Be2MgAs2 in No. 164
functional: DFT-r2SCAN
theoretical Kane energy of the transition across the least direct gap: 0.00 eV

Cs2K2CdP2 in R-3m
functional: r2SCAN+rVV10
energy of formation: -0.5 eV/atom

BeTi2Ge2 in No. 127
functional: DFT-r2SCAN
net moment: 0.0 μB/atom

Zr4RhCu in P4/nbm
functional: DFT-r2SCAN
net moment: 0.0 μB/atom

UNa2Te2O10 in No. 12
functional: DFT-r2SCAN
remark: without LO-TO splitting
top optical phonon: 838 cm-1

Zr3KC2O2 in No. 166, wavelength: 633, thickness: 10
functional: DFT-PBEsol
least plasma energy over polarisations: 0.38 eV
width of the clear window above the lowest plasmon: 0.06 eV
reflectance at 633 nm: 40 %
plasmonic quality −ε1/ε2 at 633 nm: 0.01
lightness L*: 57
redness a*: 17

alpha-As2Te3
functional: r2SCAN+D4
density: 5.98 g/cm³
energy above competing phases: -3 meV/atom
experimental value: density = 6 g/cm³ (300 K)

FeLa3N4 in No. 47
functional: DFT-HSE06
band gap by HSE06: 0.00 eV

Nb3ErC4 in No. 166
functional: DFT-r2SCAN
volume: 12 Å³/atom

NaAcTi2O6 in Amm2
functional: DFT-r2SCAN
electronic permittivity: 5.50
lowest optical vibration: 49 cm⁻¹
highest vibration at Γ, with the longitudinal shift: 913 cm⁻¹
frequency of Na in step with its own copies: 120 cm⁻¹

PbLiSb2 in No. 164
functional: r2SCAN, from the optical spectrum
plasma energy of the free electrons: 9.05 eV

InKO2 in No. 166
functional: DFT-r2SCAN
electronic permittivity by r2SCAN: 3.60

Be2Zr in No. 191
functional: r2SCAN+rVV10
density: 4.45 g/cm³
energy above competing phases: 25 meV/atom
cohesive energy: 4.77 eV/atom
states at Fermi level: 0.56 per eV per atom
experimental value: density = 4.429 g/cm³ (X-ray density)

ScUC2 in No. 166, wavelength: 633, thickness: 10
functional: DFT-PBEsol
yellowness b*: 3
chroma C*: 3
share of sunlight that a flat surface absorbs: 54 %
transmittance of daylight through a film 10 nm thick: 27 %
width of the hyperbolic range of photon energy: 0.00 eV
contrast of the reflectance between polarisations at 633 nm: 14 points

Ga2CuTi in No. 123
functional: r2SCAN+rVV10
net moment: 0.0 μB/atom

Ta7B4C4 in No. 71
functional: r2SCAN+rVV10
highest plasma frequency of any direction: 4.82 eV
difference between the highest and the lowest plasma frequency: 2.96 eV

CaMg2Cu2 in I4/mmm
functional: BEEF-vdW
energy of formation: -0.1 eV/atom

L-Mg2NF
functional: DFT-HSE06
static permittivity: 10

Sc2TcZn in Fm-3m
functional: isotropic Eliashberg theory in PBEsol
superconducting temperature by isotropic Eliashberg theory: 0.9 K

PtSrH4 in No. 71
functional: DFT-PBEsol
density: 6.71 g/cm³

CrSeI in Pmmn
functional: r2SCAN+rVV10
energy of formation: -0.7 eV/atom

CsHI2Cl2 in No. 12
functional: DD-r2SCANH with spin-orbit coupling
theoretical band gap: 3.5 eV

TiH2Se3 in No. 4, element: Se
functional: r2SCAN, with a core hole
mean Se 3d5/2 binding energy with a core hole: 53.98 eV
range of the Se 3d5/2 binding energies over the sites: 2.11 eV

SrSiN2 in No. 14
functional: DFT-r2SCAN
theoretical band gap: 3.4 eV
experimental value: band gap = 4.2 eV (powder, diffuse reflectance)

K2NbO4H in No. 7
functional: DFT-r2SCAN
shear modulus: 27.2 GPa
Young's modulus: 70 GPa

BaAu5 in P6/mmm
functional: DFT-r2SCAN
resistivity at 300 K of a square wire 8 nm wide in r2SCAN: 23.4 μΩ cm

AlPd2Si in No. 225, wavelength: 633, thickness: 10
functional: DFT-PBEsol
mean absorption of a small sphere in water from 700 to 1350 nm: 5.8 μm² per μm³
mean ε2 of the transitions between bands from 800 to 2500 nm: 23.9

HgSrCl4 in No. 121
functional: DFT-HSE06
theoretical least direct gap: 3.71 eV

CsPO3 in Pnma, gap: G0W0
functional: the Bethe-Salpeter equation (on r2SCAN's bands)
binding energy of the lowest singlet exciton by the Bethe-Salpeter equation: 1.168 eV
height of the first bright exciton above the lowest singlet: 0.000 meV
separation of the lowest singlet from the first that isn't dark: 0.000 meV
total oscillator strength of the first bright exciton: 0.19 per nm³
best-polarised oscillator strength of the first bright exciton: 0.6 per nm³
height of the lowest singlet exciton above the lowest triplet: 162.5 meV

AlInP2 in No. 26
functional: DFT-r2SCAN
net moment: 0.0 μB/atom

Li2SiN2 in No. 122
functional: DFT-r2SCAN
electronic permittivity: 3.98
lowest optical vibration: 208 cm⁻¹
highest vibration at Γ, with the longitudinal shift: 1034 cm⁻¹
polar coupling factor 1/ε∞ − 1/ε0: 0.150

Li2TaVO6 in R3
functional: r2SCAN, at 0 K, by one route
spontaneous polarisation: 101.1 μC/cm²